* Ti₄MnBi₂(100) surface in I4/mcm, tetragonal, 10.4 Å slab: r²SCAN calculated bandgap energy 0.00 eV [measured: bulk Ti4MnBi2 (I4/mcm): band gap 0 eV (a metal, no gap)]
* TiTa₂NbMo₄ in R3̄m, rhombohedral: MACE-MPA-0 (machine-learned potential) formation energy from the elements -0.14 eV/atom
* TaRu₃Si₂ in P4/mmm, tetragonal: MACE-MPA-0 (machine-learned potential) bulk modulus 268 GPa
* Cs₂GeSb₂ in C2/c, monoclinic: HSE06 calculated largest Eg near the Fermi energy 1.047 eV, calculated gap between the highest occupied and lowest unoccupied levels 1.047 eV
* L12 MnPt₃, Ir_Pt, Ir doping level: 16.7%: r²SCAN electronic DOS in a window of about ±0.4 eV centered on the Fermi energy 0.726 states/eV per atom, DOS spin polarization near EF 28.19 %, net magnetic moment of the simulation cell (spin only) 8.492 μB, maximum local spin moment 3.925 μB
* KRhSe₂(112̄0) surface in P3̄m1, trigonal, 9.6 Å slab: HSEsol calculated bandgap energy 0.91 eV
* Mo₂VSe₆ in Cm, monoclinic, 2D sheet, number of layers: 1: HSE06 conduction band minimum below the vacuum level 5.06 eV
* rock-salt GaN(110) surface in Fm3̄m, cubic, 4.5 Å slab: r²SCAN surface energy per unit area 2.38 J m⁻²
* Sn₃Br₂I₄ in P3̄m1, trigonal: HSE06 calculated largest Eg near the Fermi energy 2.265 eV, calculated gap between the highest occupied and lowest unoccupied levels 2.265 eV
* La₄Ti₂N₄TeS₃ in Amm2, orthorhombic: PBEsol energy of mixing ΔE_mix (reference states: La₂TiN₂S₂ and La₂TiN₂Te₂, both in space group I4/mmm) 35.77 meV per atom
* FeCoNiB₃ in Cm, monoclinic: r²SCAN unit-cell parameter a 7.263 Å, b lattice parameter 2.897 Å, unit cell dimension c 8.919 Å
* YGeBi(001) surface in Cmcm, orthorhombic, 12.4 Å slab: HISS calculated bandgap energy 0.00 eV
* MgScIrNi(110) surface in F4̄3m, cubic, 6.6 Å slab: PBEsol electronic DOS in a window of about ±0.2 eV centered on the Fermi energy 0.513 states/eV per atom
* In₃Al₅PAs₇ in R3m, rhombohedral, neutral Al_In (site 1 of 3), relative to the pure elements, supercell of 48 atoms: r²SCAN+rVV10 (remark: doubtful: it includes the strain energy of another functional's geometry) energy of formation -0.66 eV
* Sr₆Se₂TeS₃ in Cm, monoclinic: PBEsol (remark: doubtful: it relaxed to a cell whose proportions differ from the given one's by over 8%) formation energy from the elements -2.06 eV/atom
* Mo₂V₂S₃Te₅ in P3m1, trigonal, neutral Te_S (site 3 of 3), relative to the pure elements, supercell of 36 atoms: HSE06 (remark: doubtful: it includes the strain energy of another functional's geometry) energy of formation 0.49 eV
* Ir₄As₄TeSe₃ in R3, rhombohedral: HSE06 calculated bandgap energy 1.92 eV
* MgCd₃S₃Se(112̄0) surface in P3m1, trigonal, 10.4 Å slab: mTASK IP 6.12 eV
* ScMn₂Al₅(100) surface in I4/mmm, tetragonal, 7.8 Å slab: r²SCAN magnetic moment 0.85 μ_B/atom
* FrCdCl₃ in P6₃/mmc, hexagonal, S_Cl, site fraction 1/18: HSEsol calculated largest Eg near the Fermi energy 2.462 eV, calculated gap between the highest occupied and lowest unoccupied levels 1.801 eV, net magnetic moment of the simulation cell (spin only) 1 μB, maximum local spin moment 0.529 μB
* Rb₂CuAuI₄Br₂ in Fmmm, orthorhombic: r²SCAN volume per atom 37.2 Å3/atom
* InAl₃N₂As₂(112̄0) surface in P3m1, trigonal, 5.5 Å slab: HSE06 calculated bandgap energy 1.30 eV
* TaIr(100) surface in Pmma, orthorhombic, 20.6 Å slab: r²SCAN+SOC work function Φ 4.43 eV
* Ga₂GeO₅ in Pnnm, orthorhombic, C_Ga (5-fold site), site fraction 1/8: PBEsol+D3 (remark: doubtful) net magnetic moment of the simulation cell (spin only) 0.500 μB, maximum local spin moment 0.244 μB
* HgO in P3221, Au substituting for Hg, 1 in 12: vdW-DF-cx (remark: doubtful) net magnetic moment of the simulation cell (spin only) 0.000 μB, maximum local spin moment 0.000 μB
* HgSbTeI in Cm, (010) surface, 6.4 Å film: HSE06 conduction band minimum below the vacuum level 3.88 eV
* Ag₂CuInS₄(100) surface in I4̄, tetragonal, 8.4 Å slab: HSEsol work function Φ 5.67 eV
* AgTlO₂(112̄0) surface in R3̄m, rhombohedral, 12.0 Å slab: r²SCAN IP 5.29 eV
* MnAl₂(010) surface in Fddd, orthorhombic, 3.9 Å slab: LDA calculated bandgap energy 0.00 eV
* tetragonal BaWO₄, Er_W, site fraction 1/4: TASK net magnetic moment of the simulation cell (spin only) 6 μB, maximum local spin moment 3.063 μB
* Li₃CeBi₂(101̄0) surface in P3̄m1, trigonal, 12.1 Å slab: r²SCAN IP 3.88 eV
* As2Se3 in C2/m, sheet, 2 layers: HSE06@PBE conduction band minimum below the vacuum level 4.21 eV